{"compound": "tetragonal PZT 50/50", "space_group": "I4/m, tetragonal", "method": "DFT-PBEsol", "V/N [Å³/atom]": 13.0}
{"compound": "rock-salt SiC", "space_group": "Fm-3m", "system": "+1% biaxial strain in the (001) plane", "method": "PET-OMat-S (machine-learned potential)", "V/N [Å³/atom]": 8.5, "experiment": "unstrained SiC (R3m): volume = 10.35 Å³/atom (diffraction)"}
{"compound": "Fe7Ge4", "space_group": "P-6m2", "system": "-0.5% biaxial strain in the (11-20) plane", "method": "DFT-PBE", "V/N [Å³/atom]": 12.9}
{"compound": "ZnO", "space_group": "F-43m", "system": "-2% biaxial strain in the (111) plane", "method": "DFT-PBE", "V/N [Å³/atom]": 12.0, "experiment": "unstrained ZnO (P63mc): volume = 11.90 Å³/atom (293 K, diffraction)"}
{"compound": "Mo3Mn20C6", "space_group": "Fm-3m", "method": "DFT-PBE", "V/N [Å³/atom]": 10.0}
{"compound": "Sr2MnFeO6", "space_group": "P4/mmm", "system": "-1.6% biaxial strain in the (100) plane", "method": "MACE-MPA-0 (machine-learned potential)", "V/N [Å³/atom]": 11.7}
{"compound": "monoclinic LiLaZrTiO6", "space_group": "P2/m, monoclinic", "method": "DFT-r2SCAN", "V/N [Å³/atom]": 12.5}
{"compound": "zircon lutetium orthovanadate", "system": "+4.5% [001] uniaxial strain", "method": "DFT-r2SCAN", "V/N [Å³/atom]": 13.0, "experiment": "unstrained LuVO4 (I41/amd): volume = 12.80 Å³/atom (298 K, diffraction)"}
{"compound": "triclinic In2Ga3AsN4", "space_group": "P1, triclinic", "system": "+1.6% [001] uniaxial strain", "method": "DFT-PBEsol", "V/N [Å³/atom]": 14.8}
{"compound": "Ga3AlN4", "space_group": "Pm", "system": "Pm order with 42% unlike pairs", "method": "SevenNet-0 (machine-learned potential)", "V/N [Å³/atom]": 11.4}
{"compound": "trigonal MgCuO2", "space_group": "P3m1, trigonal", "system": "P3m1 chemical order, 38% hetero-pairs", "method": "MACE-MPA-0 (machine-learned potential)", "V/N [Å³/atom]": 11.2}
{"compound": "AlNbO4", "space_group": "P-4m2", "system": "at 10 GPa", "method": "vdW-DF", "V/N [Å³/atom]": 9.9}
{"compound": "B2 rubidium chloride", "system": "+3.6% [110] uniaxial strain", "method": "DFT-PBEsol", "V/N [Å³/atom]": 29.9, "experiment": "unstrained RbCl (Fm-3m): volume = 35.60 Å³/atom (diffraction)"}
{"compound": "rhombohedral AlCu", "space_group": "R-3m, rhombohedral", "method": "EAM (force field)", "V/N [Å³/atom]": 13.0, "experiment": "AlCu (C2/m): volume = 14.03 Å³/atom (diffraction)"}
{"compound": "monoclinic Na2SnCAsO7", "space_group": "P21/m, monoclinic", "method": "MACE-MPA-0 (machine-learned potential)", "V/N [Å³/atom]": 15.1}
{"compound": "FeCoB2", "space_group": "Pmn21", "system": "-1.5% uniaxial strain along [010]", "method": "DFT-PBEsol", "V/N [Å³/atom]": 7.6}
{"compound": "TaIrO4", "space_group": "Cmmm", "method": "DFT-PBEsol", "V/N [Å³/atom]": 11.2}
{"compound": "trigonal GaBNP", "space_group": "P3m1, trigonal", "system": "at p = 5 GPa", "method": "MACE-MPA-0 (machine-learned potential)", "V/N [Å³/atom]": 11.6}
{"compound": "monoclinic WCr7", "space_group": "P2/m, monoclinic", "method": "PW91", "V/N [Å³/atom]": 12.3}
{"compound": "rhombohedral PbMgS2", "space_group": "R-3m, rhombohedral", "method": "DFT-PBEsol", "V/N [Å³/atom]": 21.5}
{"compound": "orthorhombic HfIr3Rh3As4", "space_group": "Amm2, orthorhombic", "system": "-1% equibiaxial strain in (100)", "method": "DFT-PBE", "V/N [Å³/atom]": 15.8}
{"compound": "monoclinic InAg7O4", "space_group": "C2/m, monoclinic", "system": "+1.5% equibiaxial strain in (001)", "method": "PET-OMAD-S (machine-learned potential)", "V/N [Å³/atom]": 17.4}
{"compound": "monoclinic ZrTiSi2O8", "space_group": "Pm, monoclinic", "method": "DFT-PBEsol", "V/N [Å³/atom]": 18.8}
{"compound": "orthorhombic NaLaZr2O6", "space_group": "Amm2, orthorhombic", "method": "DFT-r2SCAN", "V/N [Å³/atom]": 14.1}